PBEsol run on NiCo2Ta [I-4m2, tetragonal] finished: bulk modulus = 251 GPa
PBEsol run on ordered Cs0.25Rb0.25K0.5NaSe [I4mm, tetragonal] finished: bulk modulus = 21 GPa
PET-OMat-S (machine-learned potential) run on CaRu2CP [Cmcm] finished: bulk modulus = 162 GPa
PET-MAD-S 1.6 (machine-learned potential) run on Cu2CaGe [P63/mmc, hexagonal] finished: bulk modulus = 63 GPa
MACE-MPA-0 (machine-learned potential) run on Al2Ta2Hf [P4/mbm, tetragonal] finished: bulk modulus = 180 GPa
PET-OMAD-S (machine-learned potential) run on Au2Pd5Te [I4/mmm, tetragonal] finished: bulk modulus = 162 GPa
MACE-MPA-0 (machine-learned potential) run on strontium orthostannate [Fddd, orthorhombic] finished: bulk modulus = 70 GPa; vs experiment: Sr2SnO4 (I4/mmm): bulk modulus = 122 GPa (powder, synchrotron XRD in a diamond anvil cell)
SevenNet-0 (machine-learned potential) run on Ga2Ag2Ca [P4/nmm, tetragonal] finished: bulk modulus = 55 GPa
HSE06 run on PtRhNiAl3 [I4/mmm] finished: bulk modulus = 197 GPa
r2SCAN run on BaLi2SiSSe3 [Cm, monoclinic] finished: bulk modulus = 39 GPa
PBEsol run on Zn2Pt4MgGe [P4/mmm, tetragonal] finished: bulk modulus = 182 GPa
EAM (force field) run on ordered W2.5Mo0.5Ni [P-4m2, tetragonal] finished: bulk modulus = 258 GPa